Pd13Ge2 (P-1)
functional: r²SCAN
volume: 14.9 Å³ per atom

PbZn2O4 (P4122)
functional: r2SCAN+U
volume: 12.2 Å³ per atom

MgSnBi2 (I-42d)
functional: r2SCAN+rVV10
volume: 37.1 Å³ per atom

GdMgBO4 (Pnma)
functional: r²SCAN
volume: 10.0 Å³ per atom

Hf3AlN (Cmcm)
functional: r²SCAN
volume: 16.6 Å³ per atom

CsCu6O8 (P42/nmc)
functional: r²SCAN
volume: 21.2 Å³ per atom

CsNi3Ge3 (P-3m1)
functional: r2SCAN+rVV10
volume: 24.1 Å³ per atom

Y2PdSe (Cmcm)
functional: r²SCAN
volume: 23.4 Å³ per atom

Tl2Cu3SnO6 (P-3m1)
functional: r2SCAN+U+rVV10
volume: 14.8 Å³ per atom

SrLaMgFeO6 (Cm)
functional: r2SCAN+rVV10
volume: 11.3 Å³ per atom

ZnAlPS (Pmn21)
functional: r²SCAN
volume: 20.0 Å³ per atom

Hf5BSb3 (P63/mcm)
functional: r²SCAN
volume: 19.4 Å³ per atom

MgBe6N4 (R-3m)
functional: r²SCAN
volume: 7.5 Å³ per atom

BaV2WO6 (Amm2)
functional: r²SCAN
volume: 13.1 Å³ per atom

GdLu2Al5O12 (I-42d)
functional: r2SCAN+rVV10
volume: 10.6 Å³ per atom

Sr19O18(O2) (P4/nnc)
functional: r²SCAN
volume: 17.3 Å³ per atom

HgSnBi2 (Pmmn)
functional: r2SCAN+rVV10
volume: 29.1 Å³ per atom

MgZnSi2As4 (I-4)
functional: r2SCAN+rVV10
volume: 22.2 Å³ per atom

LiC32O4N2H33 (P1)
functional: r2SCAN+D4
volume: 8.5 Å³ per atom

Nd2MgNiO6 (P21/c)
functional: r²SCAN
volume: 11.2 Å³ per atom

TaIrGe (P-62m)
functional: r²SCAN
volume: 15.5 Å³ per atom

Ta2O3 (P4/mmm)
functional: r²SCAN
volume: 13.8 Å³ per atom

RhV7S14 (P-3)
functional: r²SCAN
volume: 17.3 Å³ per atom

In2SnB6O12 (R-3)
functional: r²SCAN
volume: 12.2 Å³ per atom

Si41C39 (P-4)
functional: r²SCAN
volume: 10.5 Å³ per atom

BaThS2 (R-3m)
functional: r²SCAN
volume: 27.1 Å³ per atom

LiTi16Ta5C14O9 (P1)
functional: r²SCAN
volume: 10.3 Å³ per atom

Sc7In3S12 (P21/m)
functional: r2SCAN+rVV10
volume: 22.2 Å³ per atom

K5Na24 (Cmmm)
functional: r²SCAN
volume: 45.0 Å³ per atom

PbSb2O6 (P-31m)
functional: r²SCAN
volume: 14.8 Å³ per atom
experiment: volume 14.49 Å³/atom (diffraction)

Li2H4TeO6 (P1)
functional: r2SCAN+rVV10
volume: 8.2 Å³ per atom

Hg3O2F2 (P42/mbc)
functional: r²SCAN
volume: 18.2 Å³ per atom